| crystal | space group | case | theory | remark | result | measured |
|---|---|---|---|---|---|---|
| rhombohedral Ga₂O₇Sc₂Zn | No. 160 | - | r2SCAN meta-GGA | - | volumetric mass density 5.05 g cm⁻³; ΔE vs. competing phases 44 meV atom⁻¹; cohesive energy (E_coh) 5.66 eV per atom | - |
| Pt(substrate)/Co₃/Pt₁/Cu₂ strained by −2% | - | - | spin-polarised PBEsol | - | WF 4.61 eV | - |
| hexagonal Ni₂Th | No. 191 | - | r²SCAN+rVV10 | - | E_f -0.35 eV per atom | - |
| aluminum-doped 4H-SiC with a doping concentration of 10^20.4 cm⁻³, annealed at 1200 °C after growth at 2200 °C, an anion share of 0.5 and a hydrogen pressure of 10^−1 bar | - | - | VASP (PBEsol with hybrid band edges) | hydrogen from H2 or its compound with the anion, whichever gives it the lower chemical potential; in holes, at the solubility limit | doping limit in cm⁻³ (log10) 17.60 | - |
| TiCoNi2 | Ama2 | - | r2SCAN meta-GGA | - | net spin moment 0.24 Bohr magnetons per atom | - |
| trigonal I₅N₄NaSr₈ | No. 164 | substitutional tellurium on the iodine site | the study of a defect (r²SCAN+rVV10, against HSE06's band edges, with one trapped carrier's self-interaction removed) | - | ΔE_f of the defect at midgap under optimal growth conditions for its formation 1.04 eV; acceptor-related emission peak energy 2.03 eV | - |
| TiGe3O8 | P-4m2 | - | r²SCAN+rVV10 | - | average electron effective mass 0.58 m_e | - |
| HfCoGa5 | I4/mmm | - | r2SCAN meta-GGA | - | E_f -0.32 eV per atom | - |
| Si–S–Si(O) dimer terminated by H (left) and OCH₃ (right) at +1% strain | - | - | Quantum ESPRESSO (PBE, equivalent core) | - | ΔBE(O 1s) 0.19 eV; 2p core-level shift (CLS) of the left silicon atom 0.69 eV; right-atom Si 2p core level shift 1.84 eV | - |
| hexagonal Pd₂PtSn₃ | No. 194 | - | r2SCAN meta-GGA | - | net spin moment 0.00 Bohr magnetons per atom | - |
| monoclinic BrCLu | No. 12 | - | r²SCAN+rVV10 | - | energy barrier for interlayer sliding 0.89 meV/Å^2; barrier height for layer gliding (at the higher-barrier gap where there are two) 0.89 meV/Å^2 | - |
| β-O₄SnW | - | start: r²SCAN | G0W0 from r²SCAN | - | smallest direct quasiparticle gap from G0W0 on top of r2SCAN 5.73 eV; difference between the direct and fundamental band gaps (G0W0 from r2SCAN) 0.01 eV | band gap 2.7 eV (β (cubic), direct, approximate) |
| orthorhombic Al₂S₄Zn | No. 25 | - | HSE06 hybrid DFT | - | calculated E_gap 3.06 eV | Al2S4Zn (Fd-3m): band gap 3.5 eV (single crystal, 300 K, optical absorption edge) |
| Ag2GeTe3 | Imm2 | - | r²SCAN+rVV10 | - | volumetric mass density 6.03 g cm⁻³; ΔE vs. competing phases 21 meV atom⁻¹; cohesive energy (E_coh) 3.03 eV per atom; DOS at E_F 0.17 per eV per atom | - |
| tetragonal F₅H₄K | No. 88 | - | r²SCAN+rVV10 | - | net spin moment 0.00 Bohr magnetons per atom | - |
| rhombohedral FLuS | No. 166 | - | r2SCAN meta-GGA | - | E_f -3.23 eV per atom | - |
| tetragonal CaP₂Si | No. 122 | - | r2SCAN meta-GGA | - | volumetric mass density 2.49 g cm⁻³; cohesive energy (E_coh) 4.18 eV per atom | - |
| tetragonal BaScSn | No. 129 | - | DFT (PBE) | - | maximum atomic magnetic moment μ_max 0.31 Bohr magnetons; magnetisation μ_0M 0.08 T; magnitude of the spin polarization at the Fermi level 28 %; ferromagnetic stabilization energy relative to the lowest competing magnetic order 8 meV per magnetic atom | - |
| Y3NiGa | C2/m | - | r2SCAN meta-GGA | - | E_f -0.44 eV per atom | - |
| P-doped SiC (1×10¹⁶ cm⁻³) under +0.6% strain | - | - | effective-mass theory with HSE06 parameters and dopant level | - | E_b 43.3 meV; root-mean-square radius 3.02 nm | - |
| BiO2 | C2/c | - | HSE06 hybrid DFT | - | calculated E_gap 2.35 eV | optical gap 2.0 eV (at an unstated temperature) |
| NiSe2 | P-1 | - | r²SCAN+rVV10 | - | E_f -0.29 eV per atom | NiSe2 (Pa-3): formation enthalpy -108.78 kJ/mol |
| BaRuGe | Cmcm | (010) surface | r2SCAN meta-GGA | - | electron work function 2.08 eV | - |
| tetragonal Be₄KLaN₄ | No. 125 | - | r²SCAN+rVV10 | - | mean atomic volume 12.4 A^3/atom | - |